Simulation summary

| formula | symmetry | method | volume per atom [A^3/atom] | experimental value |
|---|---|---|---|---|
| YbAu2 | Fd-3m | PBEsol | 19.8 | YbAu2 (I4/mmm): volume 19.54 Å³/atom (diffraction) |